Computed values

crystal & space group & system & theory & remark & result & expt. \\
\hline
TlCrF6 & #148 & +1.5% biaxial strain in the (0001) plane, other dimensions held & SOGGA11-X & - & net magnetic moment 0.38 μB/atom & - \\
Sn2GeS6 & #148 & - & r2SCAN+rVV10 & - & lattice constant a 6.201 Å; lattice constant c 17.76 Å; density 4.231 g/cm³; mean distance to the nearest neighbour 2.459 Å; shortest distance from Ge to its first shell of neighbours 2.430 Å; longest distance from Ge to its first shell of neighbours 2.430 Å & - \\
sodium lanthanum titanate (NaLaTi2O6) & #123 & +2% biaxial strain in the (100) plane, other dimensions held & r²SCAN & doubtful & hole mass (harmonic mean over directions) 1.242 m_e & - \\
Cu3MnSe2S2 & #35 & - & PBEsol & - & density of states within about 0.2 eV of the Fermi level 0.354 states/eV per atom; spin polarisation near the Fermi level 99.26 %; largest spin moment on one atom 2.062 μB & - \\
sulfur (S) & #58 & +1.6% biaxial strain in the (010) plane & rev-vdW-DF2 & - & volume 26.0 Å³/atom & unstrained S (Pnnm): volume 26.05 Å³/atom (diffraction) \\
CaNi5AlGa & Cmcm & - & r²SCAN & - & formation energy -0.20 eV/atom & - \\
In8Al2P8BiSb & #6 & +2% biaxial strain in the (010) plane & r²SCAN & doubtful: the k-mesh, or the interpolation on it, may be too coarse & shortest distance from Bi to its first shell of neighbours 2.700 Å; longest distance from Bi to its first shell of neighbours 2.936 Å & - \\
AgNiCuAl & Pmmm & - & optPBE-vdW & without LO-TO splitting & highest zone-center phonon frequency 260 cm-1 & - \\
C6H12Se2 & #2 & - & r2SCAN+D3(BJ) & - & mean electron effective mass 2.63 m_e & - \\
TaRh & #166 & - & HSE06 & - & calculated band gap 0.00 eV & TaRh (phase not stated): band gap 0 eV (a metal, no gap) \\
PtCu6In & #187 & at 7.5 GPa & r²SCAN & - & density of states within about 0.2 eV of the Fermi level 0.320 states/eV per atom & - \\
Si2C3 & C2/m & -1% uniaxial strain along [100] & PBEsol & - & volume 9.8 Å³/atom & - \\